Calculated properties

compound; space group; case; functional; remark; volume [Å³ per atom]; experiment
rhombohedral ordered Ga0.5Al0.5As0.5Sb0.5; R3m; (0001)-plane biaxial strain: +2.4%; PBE+D4; -; 27.0; -
tetragonal LaCuOSe (lanthanum copper oxyselenide); P4/nmm; -; AM05; -; 17.7; volume 18.19 Å³/atom (diffraction)
trigonal Zr2HfPb3Se9; P3m1; at a pressure of 1 GPa; PET-OMat-S (machine-learned potential); -; 29.8; -
orthorhombic WGeSi; Pmc21; -; GGA-PBEsol; -; 14.8; -
zinc-blende CdTe; F-43m; -1.2% biaxial strain in the (001) plane; GGA-PBE; -; 35.9; unstrained CdTe (F-43m): volume 34.01 Å³/atom (diffraction)
trigonal ZrSe2 (zirconium(IV) selenide); P-3m1; uniaxially strained by -4.5% along [11-20]; DFT-LDA; -; 23.3; -
cubic SnPdRhTi; F-43m; at a pressure of 15 GPa; MACE-MPA-0 (machine-learned potential); -; 15.3; -
tetragonal ordered Cd0.5Hg0.5S0.5Te0.5; P4/mmm; -; GGA-PBEsol; -; 23.8; -
orthorhombic NiTiSi4; Amm2; -; SevenNet-l3i5 (machine-learned potential); -; 13.4; -
elemental bismuth-V; -; -; PET-OMAD-S (machine-learned potential); -; 29.9; Bi (R-3m): volume 35.07 Å³/atom (78 K, diffraction)
trigonal SnNiIn2; P3m1; at a pressure of 8 GPa; GGA-PBE; -; 20.1; -
trigonal Te; P3121; -; PBE+D3; -; 34.0; volume 34.00 Å³/atom (diffraction)
MoSi2-type Al2Os; -; -; PET-OMAD-S (machine-learned potential); -; 13.8; -
tetragonal AlRh2Ti; P4/mmm; -; RPBE; -; 14.6; -
trigonal Sn2TiS3Se3; P3m1; -; PBE+D3(BJ); -; 22.6; -
tetragonal ordered Ba0.5Ca0.5CrO3; P4/mmm; -; GGA-PBEsol; not the ground state; 11.1; -
orthorhombic Co2Ba4Sb2O9; Fmmm; -; PBE+U; -; 17.5; -
rhombohedral ordered In0.5Ga0.5As0.25P0.75; R3m; -; MACE-MPA-0+D3(BJ) (machine-learned potential); -; 23.7; -
tetragonal Ge (germanium); P43212; uniaxially strained by +0.75% along [110]; MACE-MPA-0 (machine-learned potential); -; 22.0; unstrained Ge (P43212): volume 20.45 Å³/atom (diffraction)
monoclinic Al3Ga2NP4; Cm; (100)-plane biaxial strain: -1%; GFN1-xTB (tight binding); -; 19.5; -
ThCr2Si2-type Pd2BaAs2; -; -; PET-MAD-S 1.6 (machine-learned potential); -; 21.3; -
Fe2ZrSi2; I4/mmm; -; LAK; -; 13.9; -
monoclinic CoMn3Li4O8; P2; -; PBE+U; -; 9.2; -
ilmenite-type lithium metaniobate; R-3; -; PET-OMAD-S (machine-learned potential); -; 11.0; volume 11.26 Å³/atom (diffraction)
cubic TiCu2Pt; F-43m; -; GGA-PBEsol; -; 13.5; -
Cd2SeTe; P-4m2; -; PBE+D3; -; 31.3; -
monoclinic SiO2 (silicon(IV) oxide); Cc; uniaxially strained by +1% along [010]; PBEsol+D3(BJ); -; 13.2; unstrained SiO2 (Cc): volume 14.74 Å³/atom (diffraction)
tetragonal Ge2SiN4; I-42d; -; GGA-PBEsol; -; 10.7; -
trigonal ordered WS1.5Se0.5; P3m1; -; PBE+D3(BJ); -; 18.0; -
BaTaO3; Pm-3m; -; AM05; -; 13.5; -
pyrochlore lanthanum zirconium oxide; -; uniaxially strained by +1% along [111]; PET-OMat-S (machine-learned potential); -; 14.6; unstrained La2Zr2O7 (Fd-3m): volume 14.26 Å³/atom (diffraction)
orthorhombic AlCu3; Pmmn; (001)-plane biaxial strain: -3%; r²SCAN; -; 11.7; -